When rhombohedral Ag3Sn4 (R-3m, #166) is calculated with LDA, the average DOS within approximately ±0.2 eV of the Fermi level is 0.450 states/eV per atom.

When TaRh2Ni (P4/mmm) is calculated with HSE06, the average DOS within approximately ±0.2 eV of the Fermi level is 0.680 states/eV per atom, the ⟨v_F⟩ is 3.406 10⁵ m/s, the Hill-averaged shear modulus G_H is 127.2 GPa, the E_VRH is 330.4 GPa, the C11 is 382.3 GPa and the C12 is 217.0 GPa.

When monoclinic ordered MnS0.75Se0.25 (Cm, #8) is calculated with TASK (remark: not the ground state), the computed bandgap is 2.0 eV.

When orthorhombic ordered Ba0.75Ca0.25Te (Cmmm, #65) (-1% (001) biaxial strain) is calculated with GGA-PBEsol, the wavenumber of the lowest-lying optical phonon at the Brillouin zone centre (negative if imaginary) is 39.73 cm⁻¹, the average high-frequency dielectric constant is 6.537 and the n_∞ (orientational average) is 2.557.

We ran GGA-PBEsol on tetragonal MnPb2 (I4/mcm, #140) (+3% shear, axes [110] and [001]) (remark: without LO-TO splitting) and found that its highest phonon wavenumber at q = 0 (without LO–TO splitting) is 160 cm⁻¹.

When Nb2TiSiC4 (P3m1) (+0.8% uniaxial strain along [11-20]) is calculated with PBEsol+DMFT, the largest paramagnetic-state d-shell local moment at long times is 0.078 μB, the instantaneous d-shell moment (maximum over sites) is 1.634 μB and the quasiparticle mass renormalization is 1.079.

We ran GGA-PBEsol on cubic GdCu4In (F-43m, #216) and found that its a-axis lattice constant is 7.155 Å, its density ρ is 9.542 g/cm3 and its mean distance to the closest neighbouring atom is 2.667 Å. Experimentally, it has a = 7.233 Å (295 K, powder X-ray diffraction).

We ran PBEsol+DMFT on Mn2P (I4/mcm) and found that its largest paramagnetic-state d-shell local moment at long times is 0.748 μB, its instantaneous d-shell moment (maximum over sites) is 2.081 μB and its quasiparticle mass renormalization is 1.880.

When tetragonal Ti2ZnSn (P4/mmm, #123) is calculated with HSE06 (remark: without LO-TO splitting), the highest phonon wavenumber at q = 0 (without LO–TO splitting) is 293 cm⁻¹.

We ran r²SCAN on tetragonal Ta4NiCo (I422, #97) and found that its wavenumber of the lowest-lying optical phonon at the Brillouin zone centre (negative if imaginary) is 66.90 cm⁻¹.

We ran r²SCAN on trigonal TiSn3C4 (P3m1, #156) and found that its density ρ is 6.108 g/cm3, its mean distance to the closest neighbouring atom is 2.127 Å, its a-axis lattice constant is 3.527 Å, its cell parameter along the c axis is 11.41 Å and its average distance from the Sn site to its 4 nearest neighbors is 2.176 Å.

We ran vdW-DF-cx on MgPd2Ga (P4/mmm) (remark: without LO-TO splitting) and found that its highest phonon wavenumber at q = 0 (without LO–TO splitting) is 298 cm⁻¹.

When orthorhombic GaTaO4 (Cmmm, #65) is calculated with GGA-PBEsol, the static dielectric constant is 40.

We ran GGA-PBEsol on tetragonal BaTiN2 (P4/nmm, #129) (remark: doubtful) and found that its electron effective mass is 0.22 m_e.

When rhombohedral Ga2AlBSb4 (R3m, #160) is calculated with GGA-PBEsol (remark: without LO-TO splitting), the highest phonon wavenumber at q = 0 (without LO–TO splitting) is 539 cm⁻¹.

When RuAl2 (I4/mmm) (-2.25% uniaxial strain along [110]) is calculated with r²SCAN, the average strain perpendicular to the loading direction is 0.552 %.

When hexagonal Sc2Pb (P63/mmc, #194) is calculated with LDA, the computed bandgap is 0.0 eV.

We ran r²SCAN on rhombohedral Sr2AsCl (R-3m, #166) (+3% (0001) biaxial strain) (remark: without LO-TO splitting) and found that its highest phonon wavenumber at q = 0 (without LO–TO splitting) is 156 cm⁻¹.

When alpha-VIr (ε_[100] = -1.5%, uniaxial) is calculated with r²SCAN, the longest Ir bond length in the first coordination shell is 2.950 Å and the average strain perpendicular to the loading direction is 0.507 %.

We ran LDA on trigonal GeGaSbSe (P3m1, #156) and found that its bulk modulus is 34 GPa.

When orthorhombic Rh5Zn (Cmmm, #65) is calculated with GGA-PBEsol, the computed bandgap is 0.0 eV.

We ran r²SCAN on monoclinic InAlSe3 (Cc, #9) and found that its electron effective mass is 0.21 m_e.

When 2H-VTe2 is calculated with r2SCAN+rVV10 (remark: doubtful), the cell parameter along the c axis is 13.54 Å.

We ran optB86b-vdW on tetragonal ordered RuGe0.5Sn0.5 (P4/mmm, #123) and found that its average DOS within approximately ±0.2 eV of the Fermi level is 0.226 states/eV per atom and its ⟨v_F⟩ is 6.084 10⁵ m/s.

When orthorhombic Cu2GeSe3 (Imm2, #44) is calculated with r²SCAN, the a-axis lattice constant is 3.987 Å, the b-axis lattice constant is 11.72 Å, the cell parameter along the c axis is 5.538 Å, the density ρ is 5.602 g/cm3 and the mean distance to the closest neighbouring atom is 2.386 Å. When Cu2GeSe3 (Imm2) is measured, a = 5.589, c = 5.485 Å (298 K, on the paper's own axes) and the density is 5.57 g/cm³.

When orthorhombic Cs2InP (Amm2, #38) is calculated with PET-MAD-S 1.6 (machine-learned potential), the cell volume per atom is 41 Å3/atom.

We ran PET-OMat-S (machine-learned potential) on hexagonal ScTe (P63/mmc, #194) (+1.6% (0001) biaxial strain) (remark: without LO-TO splitting) and found that its highest phonon wavenumber at q = 0 (without LO–TO splitting) is 207 cm⁻¹.

We ran HSE06+D3(BJ) on monoclinic CuAlS2 (Pm, #6) (at p = 0.5 GPa) and found that its wavenumber of the lowest-lying optical phonon at the Brillouin zone centre (negative if imaginary) is 115.5 cm⁻¹.

We ran r2SCAN+D4 on P2Se3 (P-3m1) (on the lattice of As2Se3) and found that its computed bandgap is 0.2 eV.

When orthorhombic TeOCl2 (Pca21, #29) is calculated with rVV10, the enthalpy of formation is -0.9 eV atom⁻¹.

We ran HSE06 on orthorhombic La2Au4Zn2GaSn (C222, #21) and found that its enthalpy of formation is -0.6 eV atom⁻¹.

When triclinic Cs2Nb2TeSSe4 (P1, #1) is calculated with GGA-PBEsol, the computed bandgap is 0.0 eV.